DFT results

Formula & Space group & Case & Theory & Remark & Result & observed \\
\hline
Ca2NiAgC & P4/mmm & - & r²SCAN & - & formation energy -0.21 eV per atom & - \\
Pd3SbO8 & R-3m, no. 166 & neutral hydrogen in an interstitial position, 24-atom host supercell, chemical potentials taken from the elemental phases & GGA-PBEsol & - & formation energy -0.93 eV & - \\
TiVO4 & I41md, no. 109 & - & LDA & doubtful: it includes the strain energy of another functional's geometry & formation energy -3.08 eV per atom & - \\
Sn3Si11C2 & P3m1 & - & revTPSS & - & density of states within about 0.4 eV of the Fermi level 0.136 states/eV per atom & - \\
Zr2AuAl2 & C2/m & - & r²SCAN & - & formation energy -0.62 eV per atom & - \\
Pd7Ni & Fm-3m, no. 225 & platinum substitutional on nickel, on 1 of 4 sublattice sites & PBEsol+DMFT & - & largest lasting moment of a d shell in the paramagnet 0.791 μB; largest instantaneous moment of a d shell 1.050 μB & - \\
PdSO4 & C2/c & - & HSE & - & calculated widest gap near the Fermi level 3.244 eV; calculated gap between filled and empty levels 3.244 eV & - \\
(010)-oriented BaV2O6 surface & C2/m, no. 12 & 7.5 Å thick film & MS0 & doubtful: it includes the strain energy of another functional's geometry & surface energy 0.28 J/m² & - \\
Ta2NbMoSe8 & P-6m2 & Bi substituting for Ta, 25% Bi & SG4 & - & density of states within about 0.4 eV of the Fermi level 0.527 states/eV per atom & - \\
ordered Hf0.5Zr0.5Ag & Cmm2, no. 35 & - & PET-OMat-S (machine-learned potential) & - & volume 20.0 Å³ per atom & - \\
(100)-oriented AgZn2BO4 surface & I-42m, no. 121 & 11.8 Å thick film & LAK & doubtful: it includes the strain energy of another functional's geometry & surface energy 1.50 J/m² & - \\
Ni5Si & P-62m, no. 189 & silver substitutional on nickel (next to 9 Ni and 3 Si), on 1 of 30 sublattice sites & PBEsol+DMFT & - & largest lasting moment of a d shell in the paramagnet 0.164 μB; largest instantaneous moment of a d shell 1.016 μB & - \\
Zn2In2S5 & R3m & sheet, 1 layer & rVV10 & - & formation energy -0.65 eV per atom & - \\
(100)-oriented CuMoO4-III surface & - & 13.9 Å thick film & GGA-PBEsol & not the ground state & density of states within about 0.2 eV of the Fermi level 0.302 states/eV per atom; spin polarisation near the Fermi level -36.44 %; largest spin moment on one atom 0.445 μB & - \\
Ca2MgInO & P4/mmm & - & LDA & doubtful: the cell and its end members may not have kept one structure & energy of mixing from Ca3InO and Mg3InO in the Pm-3m structure -27.52 meV/atom & - \\
Ta6NbCo6 & R-3m & (10-11) surface, 4.2 Å film & GGA-PBEsol & - & surface energy 3.25 J/m² & - \\
(101)-oriented Sc5IrZn4 surface & P4/mmm, no. 123 & 12.8 Å thick film & BEEF-vdW & doubtful: it includes the strain energy of another functional's geometry & surface energy 1.51 J/m² & - \\
BaAuO2 & P63/mmc & - & r²SCAN & - & lattice constant a 4.225 Å; lattice constant c 12.03 Å; density 6.539 g/cm³; mean distance to the nearest neighbour 2.102 Å; shortest distance between two atoms 1.911 Å & - \\
TaNb7N5 & Amm2, no. 38 & neutral hydrogen in an interstitial position, 26-atom host supercell, chemical potentials taken from the elemental phases & optPBE-vdW & doubtful: it includes the strain energy of another functional's geometry & formation energy -0.15 eV & - \\
AgCuZnSnTe4 & I-4, no. 82 & gold substitutional on zinc, on 1 of 5 sublattice sites & r²SCAN+SOC & - & calculated gap between filled and empty levels 0.000 eV & - \\
(101)-oriented cristobalite SiO2 surface & P41212, no. 92 & 4.1 Å thick film & r²SCAN & - & mean distance to the nearest neighbour 1.625 Å; distance between the film's outermost nuclei 2.340 Å; shortest distance between two atoms 1.606 Å & - \\
cubic spinel CdIn2O4 & - & - & r²SCAN & - & lattice constant a 9.201 Å & a = 9.166 Å (diffraction) \\
orthorhombic Sb2S3 & - & mercury substitutional on antimony (3-fold site), on 1 of 16 sublattice sites & r²SCAN & doubtful: it includes the strain energy of another functional's geometry & substitution energy 1.53 eV & - \\
In4GaAlN6 & R3, no. 146 & neutral nitrogen vacancy (next to 1 Ga and 3 In), 24-atom host supercell, chemical potentials taken from the elemental phases & HSE & doubtful: it includes the strain energy of another functional's geometry & formation energy 2.05 eV & - \\